crystal, symmetry, case, theory, remark, result, lab value
orthorhombic Fe4SnGe7, "Amm2, No. 38", "(100) in-plane biaxial strain of +2%, no out-of-plane cell relaxation", DFT (PBE), -, electronic DOS in a window of about ±0.4 eV centered on the Fermi energy 0.532 states/eV per atom; DOS spin polarization near EF -21.91 %; maximum atom-resolved spin moment 1.400 Bohr magnetons, -
4H-barium ruthenium trioxide, -, +1% biaxial strain parallel to (0001), CHGNet 0.3.0 (machine-learned potential), -, ΔE vs. the undeformed cell 1.166 meV atom⁻¹; mean in-plane stress σ∥ (positive = tensile) 1.124 GPa, -
monoclinic Lu4AlNbO10, "Cc, No. 9", "(001) in-plane biaxial strain of +4.5%, no out-of-plane cell relaxation", DFT (PBE), -, electron effective mass m* 0.49 m₀, -
Hf3ZrS5Se3, Pm, +3% uniaxial strain along [100], PBE+D3(BJ), -, longest Zr bond length in the first coordination shell 2.718 angstrom; mean lateral strain ε_lat -0.521 %, -
monoclinic HfSi3O8, "C2, No. 5", -, HSE06@PBE, -, calculated energy gap 6.88 eV, -
RhCoAl2, P4/mmm, -, DFT (PBE), -, electronic DOS in a window of about ±0.2 eV centered on the Fermi energy 0.380 states/eV per atom; Fermi velocity averaged over the Fermi surface 3.732 10⁵ m/s, -
AgSn2, P6/mmm, at 2 GPa, AM05, -, electronic DOS in a window of about ±0.2 eV centered on the Fermi energy 0.422 states/eV per atom, -
trigonal In2PAs, "P3m1, No. 156", -, DFT (PBEsol), -, density 5.202 g cm⁻³; average nearest-neighbor distance 2.572 angstrom; a-axis length 4.221 angstrom; cell parameter along the c axis 6.939 angstrom; average distance from the In site to its 4 nearest neighbors 2.591 angstrom, -
orthorhombic BaPbSn2O6, "Amm2, No. 38", "(001) in-plane biaxial strain of +1%, no out-of-plane cell relaxation", DFT (PBEsol), doubtful, harmonic mean of the directional hole effective masses 1.438 m₀, -
cubic InWO3, "Pm-3m, No. 221", +1.5% [001] uniaxial strain, PBE+rVV10L, doubtful, electronic DOS in a window of about ±0.2 eV centered on the Fermi energy 0.245 states/eV per atom, -
SiSn, R3m, -1% biaxial strain in the (0001) plane, DFT (PBE), -, harmonic mean of the directional hole effective masses 0.083 m₀; ΔE vs. the undeformed cell 2.400 meV atom⁻¹; mean in-plane stress σ∥ (positive = tensile) -1.374 GPa, -
In4PAs3, R3m, -, PBE+D2, -, calculated energy gap 0.00 eV, -
WZ aluminium arsenide, -, under +4.5% shear between [0001] and [11-20], DFT (PBEsol), -, ΔE vs. the undeformed cell 4.482 meV atom⁻¹; stress in shear 1.391 GPa, -
Cr3Fe3GaBi, Pm, -, PET-OMat-S (machine-learned potential), -, GH 34.10 GPa; Hill Young's modulus EH 89.93 GPa, -
Mg4SnSiO8, P3m1, on the lattice of Mg4GeSiO8, revPBE, -, harmonic mean of the directional hole effective masses 2.925 m₀, -
monoclinic TeSe5, "C2, No. 5", P = 1.5 GPa, DFT (PBE), -, V/N 26.6 Å³ per atom, -
monoclinic InGa5N2As4, "Pm, No. 6", -, DFT (PBEsol), -, average distance from the N site to its 4 nearest neighbors 2.112 angstrom, -
trigonal Na6S5O, "P31m, No. 157", -0.5% biaxial strain parallel to (0001), BLYP, -, ΔE vs. the undeformed cell 0.239 meV atom⁻¹; mean in-plane stress σ∥ (positive = tensile) -0.313 GPa, -
rhombohedral yttrium monoaluminate (YAlO3), "R-3c, No. 167", -, DFT (PBE), -, a-axis length 5.305 angstrom; cell parameter along the c axis 12.75 angstrom; density 5.254 g cm⁻³; average nearest-neighbor distance 1.975 angstrom; shortest Al nearest-neighbor distance 1.908 angstrom, "YAlO3 (orthorhombic perovskite, Pnma): density 5.35 g/cm³"
tetragonal yttrium orthotantalate (YTaO4), "P-4m2, No. 115", P = 4.5 GPa, DFT (PBEsol), -, V/N 11.0 Å³ per atom, YTaO4 (P2/c) at ambient pressure: volume 12.25 Å³/atom (diffraction)
EuMg2Bi2, P-3m1, +2.4% biaxial strain in the (0001) plane, DFT (PBEsol), -, εzz (z normal to the (0001) plane) -1.872 %, -
ZrSSe, -, two-dimensional (2D) nanosheet, HSE06 hybrid DFT, -, "calculated direct gap Eg,dir 1.789 eV", -
rock-salt lead monotelluride, -, -, PBE0, -, calculated energy gap 1.78 eV, "band gap 0.31 eV (rock salt, 300 K)"
tetragonal Co3Ag3Sb2, "P4mm, No. 99", -, DFT (PBEsol), -, electronic DOS in a window of about ±0.2 eV centered on the Fermi energy 0.983 states/eV per atom; DOS spin polarization near EF -55.46 %; maximum atom-resolved spin moment 1.592 Bohr magnetons, -
beta-NiGa, -, -, DFT (PBE), -, a-axis length 2.919 angstrom; density 8.570 g cm⁻³; average nearest-neighbor distance 2.528 angstrom, a = 2.892 Å (diffraction)
monoclinic Hf4AgCu, "C2/m, No. 12", -1% [001] uniaxial strain, DFT (PBEsol), -, longest Cu bond length in the first coordination shell 3.166 angstrom; mean lateral strain ε_lat 0.352 %, -
tetragonal CdHgSTe, "P4/mmm, No. 123", P = 3 GPa, r2SCAN meta-GGA, -, V/N 23.6 Å³ per atom, -
zinc-blende niobium(III) nitride, "F-43m, No. 216", -, r2SCAN+SOC, -, calculated energy gap 0.00 eV, "NbN (Fm-3m): band gap 0 eV (a metal, no gap)"
rhombohedral MnCrO3, "R3, No. 146", -, PET-OMat-S (machine-learned potential), -, V/N 10.5 Å³ per atom, -
KScO2, R-3m, -3% uniaxial strain along [1-100], PET-MAD-S 1.6 (machine-learned potential), -, lowest optical-branch frequency at the BZ center (negative for an imaginary mode) 122.3 1/cm, -
orthorhombic GaAlAsSb, "Pmm2, No. 25", -1% [100] uniaxial strain, MACE-MPA-0 (machine-learned potential), -, ΔE vs. the undeformed cell 0.677 meV atom⁻¹; applied uniaxial stress (σ > 0 for tension) -0.817 GPa, -
orthorhombic LuFeAl, "Amm2, No. 38", -, DFT (PBE), -, V/N 17.2 Å³ per atom, -